DFT results

Task: estimate the GGA-PBEsol result for Al₂CGeMg (P3m1) (external pressure of 6 GPa).
Answer: volume 14.5 Å³ per atom

Q: What does HSE06 give for Ba₃O₉Ti₂Zr (Pmm2)?
A: The calculated band gap is 3.60 eV.

Q: What does r²SCAN give for MoW (Cmmm)?
A: The density of states within about 0.2 eV of the Fermi level is 0.477 states/eV per atom.

Q: What does HSE06@PBE give for Ca3WO6 (R-3) (-1% biaxial strain in the (0001) plane)?
A: The calculated smallest direct gap is 5.263 eV.

Task: estimate the GGA-PBE result for a sheet of PbCl₂ (lead dichloride).
Answer: calculated smallest direct gap 3.674 eV

Q: What does MACE-MPA-0 (machine-learned potential) give for Au₄BiPb (F4̄3m) (biaxially strained by -0.8% in the (001) plane)?
A: The energy relative to the unstrained cell is 0.444 meV/atom and the mean in-plane stress, positive in tension is -0.403 GPa.

Task: estimate the PBE+D3(BJ) result for Sc₂SeTe₂ (R3̄m).
Answer: volume 25.9 Å³ per atom

Task: estimate the PBE+D3(BJ) result for CdI2-type tin(IV) selenide (uniaxially strained by -2% along [11̄00]).
Answer: volume 25.4 Å³ per atom
Experiment gives unstrained SnSe2 (P-3m1) a volume of 25.74 Å³/atom (diffraction).

Q: What does r²SCAN give for Ge₃Ni₄Si (Pm) (biaxially strained by -0.8% in the (100) plane)?
A: The volume is 12.8 Å³ per atom.

Q: What does PBE+rVV10L give for TiSiO₄ (titanium orthosilicate) (F4̄3m)?
A: The calculated smallest direct gap is 4.239 eV.

Task: estimate the GGA-PBE result for BaCaVO4 (I4mm) (-1.5% biaxial strain in the (100) plane).
Answer: calculated band gap 0.00 eV

Task: estimate the GFN1-xTB (tight binding) result for W4S3Se5 (Cm) (-0.75% biaxial strain in the (100) plane).
Answer: volume 17.8 Å³ per atom

Q: What does PET-OMAD-S+D3(BJ) (machine-learned potential) give for Ba₃S₅Sn (I4/mcm) (biaxially strained by +2% in the (001) plane)?
A: The energy relative to the unstrained cell is 3.502 meV/atom and the mean in-plane stress, positive in tension is 0.982 GPa.

Q: What does PW91 give for As₂Ga₅P₂Sb (I4̄m2)?
A: The hole mass (harmonic mean over directions) is 0.114 m_e.

Q: What does GGA-PBE give for a sheet of PbS?
A: The ionization energy is 4.49 eV.

Q: What does r²SCAN give for Ag₂CO₃ (silver(I) carbonate) (P6₃/mmc) (at the lattice parameters of Na₂CO₃)?
A: The calculated band gap is 0.68 eV.
As measured, unstrained Ag2CO3 (monoclinic, P21/m) has a band gap of 2.5 eV.

Q: What does GGA-PBE give for TaTi (I4₁/amd)?
A: The density of states within about 0.2 eV of the Fermi level is 1.713 states/eV per atom.

Task: estimate the SevenNet-l3i5 (machine-learned potential) result for NbO₆Pb₂Sc (Pmm2) (biaxially strained by -1.5% in the (010) plane).
Answer: volume 14.1 Å³ per atom

Q: What does LDA give for LiN₃Si₂ (Cmc2₁)?
A: The lattice constant a is 9.168 Å, the lattice constant b is 5.250 Å, the lattice constant c is 4.753 Å, the density is 3.053 g/cm³, the mean distance to the nearest neighbour is 1.761 Å and the shortest distance from Li to its first shell of neighbours is 2.028 Å.
When it is measured, a = 9.213, b = 5.298, c = 4.78 Å (293 K, powder XRD, on the paper's own axes).

Task: estimate the WC result for V (vanadium) (Im3̄m) (external pressure of 6 GPa).
Answer: density of states within about 0.2 eV of the Fermi level 1.657 states/eV per atom and mean Fermi velocity 4.222 10⁵ m/s

Task: estimate the LAK result for Cs₆I₄O (R3̄c) (remark: doubtful: it includes the strain energy of another functional's geometry).
Answer: formation energy -1.71 eV per atom

Q: What does PET-MAD-S 1.6 (machine-learned potential) give for Ba2ZrTiO6 (P4mm) (+2% uniaxial strain along [100]) (remark: without LO-TO splitting)?
A: The highest zone-center phonon is 721 cm⁻¹.

Q: What does GGA-PBE give for GeO₈Si₃ (Cmmm) (biaxially strained by +2.4% in the (001) plane, cell otherwise fixed)?
A: The hole mass (harmonic mean over directions) is 1.411 m_e.

Task: estimate the MACE-MPA-0 (machine-learned potential) result for CsCl-type cobalt aluminide (uniaxially strained by -1% along [111]).
Answer: energy relative to the unstrained cell 1.258 meV/atom and uniaxial stress, positive in tension -3.534 GPa

Task: estimate the MACE-MPA-0+D3(BJ) (machine-learned potential) result for Se₈Sn₃Zr (P3̄m1).
Answer: lowest optical phonon at the zone centre (negative if imaginary) 14.75 cm⁻¹

Task: estimate the rVV10 result for InSbSe₃ (R3m).
Answer: hole mass (harmonic mean over directions) 0.365 m_e, shear modulus (Hill average) 12.57 GPa, Young's modulus (Hill average) 33.94 GPa, elastic constant C11 72.87 GPa and elastic constant C12 39.11 GPa

Q: What does LDA give for N₅Sc₄Y (C2/m) (biaxially strained by -2% in the (001) plane)?
A: The volume is 11.2 Å³ per atom.

Task: estimate the r²SCAN+rVV10 result for F₆MgPb₂ (I4/mmm).
Answer: volume 13.2 Å³ per atom

Task: estimate the PET-MAD-S 1.6 (machine-learned potential) result for GaSb (gallium antimonide) (R3̄m) (external pressure of 2 GPa).
Answer: enthalpy relative to the wurtzite structure 75.53 meV/atom

Task: estimate the PBE+U result for Gd2OsC4 (Ibam).
Answer: magnetic moment 2.01 μB per atom

Q: What does PBE+D3(BJ) give for orthorhombic CuO₂Sr (biaxially strained by -0.5% in the (001) plane)?
A: The density of states within about 0.2 eV of the Fermi level is 0.177 states/eV per atom.

Q: What does LDA give for Al₄P₂SeTe (Fmm2) (external pressure of 1.5 GPa)?
A: The volume is 19.9 Å³ per atom.